zinc-blende SnC was studied in hybrid DFT (HSE06) (remark: doubtful: the pseudopotential, basis or grid may have caused an error), where its computed Eg (direct) equals 2.596 eV.
Within GW (G0W0 from PBEsol), wurtzite SiGe is found to have a computed Eg (direct) of 0.936 eV.
Within DFT (PBEsol), LuInGa2O6 (R3) (-1.6% biaxial strain in the (0001) plane) is found to have a computed Eg (direct) of 2.755 eV.
Within revPBE, WMoS2Se2 (Pm) is found to have a computed Eg (direct) of 1.453 eV. When WMoS2Se2 (alloy, P63/mmc) is measured, the optical gap is 1.74 eV (nanostructure, UV-Vis absorbance).